Computed values

With HSE06, we obtain for cubic CaSO4 (F-43m) a computed electronic band gap of 6.54 eV. With PBE, we obtain for monoclinic ordered Sc0.875In0.125N (C2/m) (-0.5% equibiaxial strain in (010)) a computed electronic band gap of 0.46 eV. With PBEsol, we obtain for a two-dimensional (2D) nanosheet of ordered W0.5Mo0.5Te2 (remark: doubtful) a m_e* of 0.50 mₑ. Calculations on hexagonal rubidium telluride (Rb2Te) (P6_3/mmc) (4.5 GPa) with LDA (remark: without LO-TO splitting) yield a highest optical phonon frequency at Γ of 146 cm-1. Calculations on a two-dimensional (2D) nanosheet of tantalum telluride (TaTe2) with LDA yield an electron work function of 5.16 eV. Calculations on orthorhombic ordered Sn0.5Si0.5O2 (C222_1) (at the lattice parameters of GeSiO4) with PBEsol yield a computed electronic band gap of 2.80 eV. Calculations on monoclinic potassium tantalum niobium oxide (K3TaNb2O9) (Cm) (+3% equibiaxial strain in (001)) with PBEsol yield a lattice parameter a of 5.818 Å, a b lattice parameter of 17.44 Å, a lattice constant c of 3.923 Å, a crystal density of 5.238 g/cm^3, an average nearest-neighbor distance of 2.070 Å and a shortest O nearest-neighbour distance of 1.870 Å. Calculations on NbSeTe (P63mc) (on the lattice of MoSeTe) with TPSS yield a mean density of states in a window of roughly ±0.2 eV centred on E_F of 1.202 states/eV per atom. Calculations on orthorhombic intermetallic FeCo2Pd (Pmm2) with LDA (VWN) yield a computed electronic band gap of 0.00 eV. With LAK, we obtain for Ge5Si3 (R3m) a volume of 22.6 A^3/atom. With Tersoff (force field), we obtain for Ge7Si3 (R3m) (-1% uniaxial strain along [11-20]) a volume of 21.7 A^3/atom. Calculations on Zn2SSe (P-4m2) with PET-OMat-S+D3(BJ) (machine-learned potential) yield a volume of 21.0 A^3/atom. Calculations on monoclinic Ga2ScBN4 (Pm) with MACE-MPA-0 (machine-learned potential) yield an E_form of -0.70 eV/atom. As measured, Si3N4 (P63/m) has an electronic permittivity of 4. With revPBE+D3(BJ), we obtain for β-Si3N4 (relaxed from P63/m) an average high-frequency dielectric constant of 4.230. With PBEsol, we obtain for Fe6PdNi (P4/mmm) (-4.5% biaxial strain in the (001) plane, other dimensions held) an average nearest-neighbor distance of 2.394 Å, a shortest Pd nearest-neighbour distance of 2.477 Å and a longest Pd–X distance (X = first-shell neighbor) of 3.106 Å. With PBEsol, we obtain for rhombohedral GaBAs2 (R3m) (+2% (10-10) biaxial strain, out-of-plane dimension fixed) a lowest zone-center optical phonon frequency (negative if imaginary) of 82.07 cm-1. Calculations on HfZrN2F2 (P-4m2) (+2% uniaxial strain along [110]) with PBEsol yield a lattice parameter a of 3.655 Å, a lattice constant c of 5.110 Å, a crystal density of 8.167 g/cm^3, an average nearest-neighbor distance of 2.222 Å, a shortest N nearest-neighbour distance of 2.229 Å and a longest N–X distance (X = first-shell neighbor) of 2.231 Å. With PBEsol, we obtain for SrCaHf2O6 (Fm-3m) an E_form of -3.41 eV/atom. With PBEsol, we obtain for a two-dimensional (2D) nanosheet of tungsten sulfide (WS2) (remark: without LO-TO splitting) a highest optical phonon frequency at Γ of 441 cm-1. Calculations on rhombohedral palladium cobalt selenide (PdCoSe2) (R-3m) (-1.2% equibiaxial strain in (0001)) with PBE yield a computed electronic band gap of 0.00 eV. With PBE, we obtain for perovskite KZnF3 (Pm-3m) (remark: doubtful) a hole eff. mass (directional harmonic avg.) of 1.264 mₑ. Calculations on Ge9Si (I-4m2) with PET-OMAD-S (machine-learned potential) yield a lowest zone-center optical phonon frequency (negative if imaginary) of 60.24 cm-1. Calculations on monoclinic hafnium chloride (HfCl4) (P2/c) (-0.75% equibiaxial strain in (001)) with PBE+D3(BJ) yield a longest Cl–X distance (X = first-shell neighbor) of 2.645 Å and a strain component in the direction normal to (001) of 0.362 %. With MACE-MPA-0 (machine-learned potential), we obtain for tetragonal barium silicide (Ba5Si3) (I4/mcm) a B_0 of 27 GPa.